At the PET-MAD-S 1.6 (machine-learned potential) level, Rb3SiH7 (space group P4/mbm) shows an atomic volume of 15.8 Å³ per atom. At the rVV10 level, C10H6S2 (space group P-1) (at 1 GPa) shows a wavenumber of the lowest-lying optical phonon at the Brillouin zone centre (negative if imaginary) of 41.52 cm^-1. At the DFT-PBEsol level, Fe₆Mn₃PdNi₂ (space group P4/mmm) (same cell size and shape as Fe₆Pt₃PdNi₂) shows a mean density of states in a window of roughly ±0.4 eV centred on EF of 1.093 states/eV per atom, a spin polarization ratio near the Fermi energy of -18.63 % and a maximum local spin moment of 3.098 Bohr magnetons. At the DFT-r2SCAN level, ZnWN₂ (space group P6₃mc) (external pressure of 10 GPa) shows a length of lattice vector a of 2.886 Å, a cell length c of 11.38 Å, a crystallographic density Dx of 11.21 g/cm³, a mean nearest-neighbour distance of 1.969 Å, a shortest W–X distance (X in the first shell) of 2.064 Å and a longest W–neighbour distance in the first coordination sphere of 2.140 Å. At the MS1 level, Cu4As6N12O (space group I-43m) (at 12 GPa) (remark: doubtful: the average over energy may be far from the value at the Fermi level itself, and can even change the other way) shows a mean density of states in a window of roughly ±0.4 eV centred on EF of 0.393 states/eV per atom and a spin polarization ratio near the Fermi energy of -73.77 %. At the SG4 level, CaSnTeO₆ (space group P312) (uniaxially strained by +3% along [11̄00]) shows a hole eff. mass (directional harmonic avg.) of 3.500 m_e, an energy difference ΔE with respect to the unstrained lattice of 6.106 meV atom⁻¹ and a stress along the uniaxial loading direction (positive for tension) of 4.980 GPa. At the DFT-PBEsol level, Pd4Mn5 (space group Immm) (remark: not the ground state) shows a crystallographic density Dx of 9.147 g/cm³, a mean nearest-neighbour distance of 2.633 Å, a length of lattice vector a of 2.803 Å, a b of 8.308 Å, a cell length c of 10.92 Å and an average Mn-site bond length (12 nearest neighbors) of 2.713 Å. According to DFT-r2SCAN, Au₂CdSiSe₃Te (space group Cm) has an atomic volume of 26.5 Å³ per atom. According to DFT-HSE06, AgC₂N₃ (silver dicyanamide) (space group Cmcm) (uniaxially strained by -1% along [001]) has a conduction-band effective mass of 0.44 m_e. At the SevenNet-l3i5+D3(BJ) (machine-learned potential) level, C₆H₁₀O₆ (space group C2) (external pressure of 6 GPa) shows an atomic volume of 7.0 Å³ per atom. When C6H10O6 (C2) at ambient pressure is measured, the volume is 9.23 Å³/atom (296 K, diffraction). According to r2SCAN+SOC, hcp tungsten has a mean density of states in a window of roughly ±0.2 eV centred on EF of 0.817 states/eV per atom, an average vF of 4.913 10⁵ m/s and a relative total energy (Pm3̄n phase taken as zero) of 445.6 meV atom⁻¹. At the r2SCAN+D3(BJ) level, C₁₄H₁₆Cu₂N₈S₄ (space group P1̄) shows a net spin moment of 0.05 Bohr magnetons per atom. According to r2SCAN+D3(BJ), CuInSn2O6 (space group R3) has a mean density of states in a window of roughly ±0.2 eV centred on EF of 0.740 states/eV per atom. At the MACE-MPA-0 (machine-learned potential) level, UFeGa₅ (space group P4/mmm) shows an atomic volume of 17.6 Å³ per atom. According to DFT-r2SCAN, B₅AlP₅As (space group P3m1) (uniaxially strained by -1.5% along [112̄0]) has a mean lateral strain ε_lat of 0.165 %. According to TASK, layered lithium niobite has a hole eff. mass (directional harmonic avg.) of 0.640 m_e. At the DFT-PBEsol level, MgPbP₂ (space group I4̄2d) (uniaxially strained by +1.6% along [001]) shows a hole eff. mass (directional harmonic avg.) of 0.146 m_e, a 50th-percentile optical transition energy of 2.544 eV, an energy difference ΔE with respect to the unstrained lattice of 0.819 meV atom⁻¹ and a stress along the uniaxial loading direction (positive for tension) of 0.648 GPa. According to PBEsol+D3(BJ), Rb₃SbF₆ (space group R3) (+2% biaxial strain parallel to (0001)) (remark: doubtful) has a hole eff. mass (directional harmonic avg.) of 6.914 m_e. At the DFT-PBEsol level, NbNi (space group Pmma) shows a wavenumber of the lowest-lying optical phonon at the Brillouin zone centre (negative if imaginary) of 34.36 cm^-1. At the DFT-PBEsol level, MnCoCdSi (space group P4mm) (+2.4% biaxial strain parallel to (100)) shows a net spin moment of 0.64 Bohr magnetons per atom. According to PET-OMat-S (machine-learned potential), Al₄MnCu (space group P4/mmm) has a bulk modulus of 124 GPa. According to GFN1-xTB (tight binding), ordered AlAs₀.₈Sb₀.₂ (space group Imm2) has an atomic volume of 22.3 Å³ per atom. According to GFN1-xTB (tight binding), NbMo2S3Se3 (space group P3m1) (+0.5% uniaxial strain along [1-100]) (remark: doubtful: it relaxed to a cell whose proportions differ from the given one's by over 8%) has an atomic volume of 18.0 Å³ per atom. According to SevenNet-0 (machine-learned potential), Ni₂SbAsO₈ (space group Imm2) (remark: without LO-TO splitting) has a maximum zone-center phonon frequency (no LO-TO splitting) of 702 cm^-1. At the MACE-MPA-0 (machine-learned potential) level, TaCr₂C₂ (space group R3̄m) shows a bulk modulus of 261 GPa. At the DD-RSH-CAM level, CaInCl₃ (space group R3m) shows a calculated lowest direct band-gap energy E_dir of 6.040 eV. At the DFT-HSE06 level, GaLuO3 (space group P2/m) (remark: doubtful: it includes the strain energy of another functional's geometry) shows a ΔHf of -2.54 eV atom⁻¹. According to DFT-r2SCAN, BaAlO3 (space group Pm-3m) (on the lattice of BaInO3) has a bulk modulus of 48 GPa. At the PET-OMAD-S (machine-learned potential) level, Si3C2Ge (space group C222) shows a ΔHf of 0.18 eV atom⁻¹. According to HSE12s, LuTaSe4 (space group P2/c) has a calculated lowest direct band-gap energy E_dir of 1.206 eV. At the PET-MAD-S 1.6 (machine-learned potential) level, BaAg₂SiO₃Se (space group Cmm2) ((100) plane strained biaxially by +2%, remaining dimensions unchanged) shows an energy difference ΔE with respect to the unstrained lattice of 5.368 meV atom⁻¹ and an average in-plane normal stress (+ tensile, − compressive) of 2.281 GPa. According to DFT-PBEsol, ScB2 (space group C2/m) (on the lattice of ScC2) has a mean nearest-neighbour distance of 1.824 Å and an average first-shell bond length around the B site of 1.560 Å.